At the DFT-PBEsol level, B5NP4 (Cm) (-1% uniaxial strain along [010]) shows a volume of 10.2 Å³ per atom.

At the PET-OMat-S+D3(BJ) (machine-learned potential) level, K2CuCl4 (P4/mmm) (remark: not the ground state; without LO-TO splitting) shows a highest zone-center phonon frequency of 293 cm⁻¹.

According to PBE0, Bi₃SbSe₆ (R3m, rhombohedral) has a calculated smallest direct gap of 0.836 eV.

According to PBE+U, Gd₉W₄Sb (P6₃/mmc, hexagonal) has a net magnetic moment of 5.02 μB per atom.

According to PBE+U, MgEu₂Ga₂ (P4/mbm, tetragonal) has a volume of 28.0 Å³ per atom.

According to DFT-PBE, RuNiSi₄ (P4/mmm, tetragonal) has a formation energy of -0.34 eV per atom.

According to PET-MAD-S 1.6 (machine-learned potential), AgZnSi (P6̄m2, hexagonal) (remark: without LO-TO splitting) has a highest zone-center phonon frequency of 329 cm⁻¹.

At the PET-OMat-S (machine-learned potential) level, ZnNiSi₂O₆ (C2/c, monoclinic) shows a bulk modulus of 91 GPa.

At the DFT-PBE level, CePbGa₂O₆ (R32, rhombohedral) (ε = -2.25% along [0001], all other strain components zero) (remark: doubtful: the differences between the cells may be largely numerical noise or rounding) shows a hole mass (harmonic mean over directions) of 1.884 m_e.

According to HSE06@PBE, NaH₄N₃C₃O₄ (P1̄, triclinic) (+2% [001] uniaxial strain) has a calculated smallest direct gap of 6.241 eV. Measurements on unstrained NaH4N3C3O4 (P-1) find an optical gap of 5.06 eV (powder, UV/Vis absorption edge).

According to vdW-DF-C09, NbPCl (P-6m2) (at 1.5 GPa) has a density of states within about 0.4 eV of the Fermi level of 0.634 states/eV per atom.

At the DFT-PBE level, GaSc₂N₃ (P3m1, trigonal) shows a calculated band gap of 0.89 eV.

According to DFT-PBE, Ga₄P₃N (P4̄3m, cubic) has a Vickers hardness (empirical estimate) of 8.522 GPa, a longitudinal speed of sound in a polycrystal of 6.132 km/s, a transverse speed of sound in a polycrystal of 3.591 km/s and an elastic Debye temperature of 449.8 K.

At the vdW-DF-cx level, Au3In2 (P-3m1) (+2.4% biaxial strain in the (0001) plane) shows a density of states within about 0.2 eV of the Fermi level of 0.295 states/eV per atom.

According to DFT-PBE, MgSnN₂ (R3m, rhombohedral) (+3% [0001] uniaxial strain) has a lattice constant a of 3.422 Å, a lattice constant c of 17.48 Å, a density of 4.804 g/cm³, a mean distance to the nearest neighbour of 2.075 Å, a shortest distance from Sn to its first shell of neighbours of 2.022 Å and a longest distance from Sn to its first shell of neighbours of 2.168 Å.

At the LAK level, ordered PbZr₀.₅Hf₀.₅O₃ (I4mm, tetragonal) shows a volume of 14.8 Å³ per atom.

At the PET-OMat-S (machine-learned potential) level, MgY₄ScOs₂ (R3̄m, rhombohedral) shows a volume of 22.5 Å³ per atom.

According to DFT-PBE, LaScAl₂O₆ (P3̄m1, trigonal) (biaxial ε_∥ = -0.5%, (101̄0) plane) has a volume of 12.1 Å³ per atom.

According to r2SCAN+rVV10, Sc₃YAlN₅ (R3m, rhombohedral) has a mean electron effective mass of 0.28 electron masses.

At the DFT-PBEsol level, NiCu₂Zn (P4/mmm, tetragonal) shows a density of states within about 0.2 eV of the Fermi level of 0.277 states/eV per atom and a mean Fermi velocity of 6.636 10⁵ m/s.

At the DFT-PBEsol level, CuPt-ordered In₀.₅Ga₀.₅Sb (-1% [112̄0] uniaxial strain) shows a volume of 31.4 Å³ per atom.

At the PET-OMat-S (machine-learned potential) level, ordered NiZnSb₀.₅As₀.₅ (P4mm, tetragonal) shows a bulk modulus of 108 GPa.

At the PW91 level, CuPt-ordered GaP₀.₅As₀.₅ (R3m, rhombohedral) shows a lowest optical phonon at the zone centre (negative if imaginary) of 68.20 cm⁻¹.

According to DFT (LDA), SbB7P8 (Pmm2) (remark: doubtful: it includes the strain energy of another functional's geometry) has a formation energy of 0.32 eV per atom.

At the PET-MAD-S 1.6 (machine-learned potential) level, ZrO₂ (P4₂/nmc, tetragonal) (-4.5% biaxial strain in (100), no Poisson relaxation) shows an energy relative to the unstrained cell of 62.09 meV/atom and a mean in-plane stress, positive in tension of -21.93 GPa.

According to PET-OMat-S (machine-learned potential), NbRuCo (Imma, orthorhombic) (biaxial ε_∥ = +1%, (100) plane) has a volume of 14.3 Å³ per atom.

According to DFT (LDA), ordered AlP₀.₂₅As₀.₇₅ (Amm2, orthorhombic) has a calculated band gap of 1.33 eV.

According to MACE-MPA-0 (machine-learned potential), Ruddlesden–Popper Sr₃Co₂O₅Cl₂ (biaxial ε_∥ = -2%, (001) plane) (remark: doubtful: it relaxed to a cell whose proportions differ from the given one's by over 8%) has an energy relative to the unstrained cell of 5.085 meV/atom and a mean in-plane stress, positive in tension of -2.596 GPa.

According to HSE06@PBE, BaSrCaMgSn2O8 (P3m1) has a calculated band gap of 3.67 eV.

At the RPBE level, Zn3InAlO6 (R3m) (remark: doubtful: it includes the strain energy of another functional's geometry) shows a formation energy of -1.81 eV per atom.

According to PET-OMAD-S (machine-learned potential), a nanosheet of PtS₂ (remark: without LO-TO splitting) has a highest zone-center phonon frequency of 329 cm⁻¹.

At the DFT-PBE level, ZrRu2Nb2N5 (Imm2) shows a density of states within about 0.2 eV of the Fermi level of 0.524 states/eV per atom.